At the MS2 level, VSnS4 [Cmmm] (at 1 gigapascals) shows a density of states within about 0.2 eV of the Fermi level of 0.247 states/eV per atom, a spin polarisation near the Fermi level of 65.48 % and a largest spin moment on one atom of 1.286 μB.

At the DFT-LDA level, In2GaAlS6 [Cm] shows a formation energy of -0.79 eV per atom.

According to DFT-LDA, Ta2S5 [I4/mmm] (at 3 gigapascals) (remark: doubtful: it includes the strain energy of another functional's geometry) has an enthalpy relative to the Cmmm structure of 352.5 meV/atom.

At the MACE-MPA-0 (machine-learned potential) level, HfZrTi2Si4 [Pmm2] (remark: without LO-TO splitting) shows a highest zone-center phonon frequency of 350 cm⁻¹.

According to PET-OMat-S (machine-learned potential), IrNiGeSi [Pm] has a volume of 14.3 Å³ per atom.

At the DFT (PBE) level, rhombohedral double perovskite Ba2BiTaO6 (uniaxial [1-100] strain of +1%) (remark: doubtful: the cells may differ in a second way, such as a distortion that only some of them made, so their differences needn't come from the stated change) shows a volume of 16.2 Å³ per atom.

According to vdW-DF-C09, a sheet of In2SbBr (on the lattice of In2SbCl) has a mean electron effective mass of 0.35 electron masses.

According to PET-OMat-S (machine-learned potential), CaCdSn [P-62m] has a formation energy of -0.50 eV per atom.

According to DFT (PBE), ScGa2AlO6 [Cm] has a formation energy of -2.44 eV per atom.

At the DFT (r2SCAN) level, Li2CdSiTe4 [I-4] (+4.5% shear strain between [100] and [001]) shows a calculated band gap of 1.93 eV.

According to DFT (r2SCAN), HgAlGaSe4 [I-4] has a hole mass (harmonic mean over directions) of 0.406 m_e.

According to PBEsol+D3(BJ), InGa2N3 [P63mc] has a calculated smallest direct gap of 0.439 eV.

According to MACE-MPA-0+D3(BJ) (machine-learned potential), sulvanite (Cu3VS4) (remark: without LO-TO splitting) has a highest zone-center phonon frequency of 427 cm⁻¹.

According to optB88-vdW, AgCu2Al [R-3m] (at 8 gigapascals) has a density of states within about 0.2 eV of the Fermi level of 0.261 states/eV per atom.

According to DFT (PBEsol), SnSi5 [Imm2] (at 0.5 gigapascals) (remark: without LO-TO splitting) has a highest zone-center phonon frequency of 500 cm⁻¹.

At the optB88-vdW level, trigonal selenium [P3_221] (uniaxial [11-20] strain of +0.8%) shows a volume of 27.0 Å³ per atom. Experimentally, unstrained Se (P3221) has a volume of 27.10 Å³/atom (diffraction).

At the PET-OMAD-S (machine-learned potential) level, fluorite-type PtGa2 (remark: without LO-TO splitting) shows a highest zone-center phonon frequency of 171 cm⁻¹.

At the DFT-LDA level, Fe4Co [I4/mmm] (remark: doubtful: it includes the strain energy of another functional's geometry) shows a formation energy of -0.02 eV per atom.

According to DFT (r2SCAN), In2GaAlO6 [Cm] (ε_biax = -3.6% in the (100) plane) has a lattice constant a of 12.76 Å, a lattice constant b of 3.082 Å, a lattice constant c of 5.735 Å, a density of 6.237 g/cm³, a mean distance to the nearest neighbour of 1.911 Å and a shortest distance from Al to its first shell of neighbours of 1.738 Å.

According to DFT (PBEsol), VTaO2Se2 [Cmmm] has a formation energy of -1.52 eV per atom.

According to r²SCAN+D3(BJ)-ATM+SOC, TaMo3 [Pmma] (remark: doubtful: it includes the strain energy of another functional's geometry) has an energy relative to the Fm-3m order of 18.34 meV/atom.

At the DFT (PBEsol) level, HgGeO3 [R32] (remark: doubtful) shows a density of states within about 0.2 eV of the Fermi level of 0.032 states/eV per atom.

At the DFT (r2SCAN) level, NiRu [P4/mmm] shows a bulk modulus of 276 GPa.

According to r²SCAN+rVV10, MoSSe [P-6m2] (uniaxial [0001] strain of +0.5%) has a calculated smallest direct gap of 0.994 eV.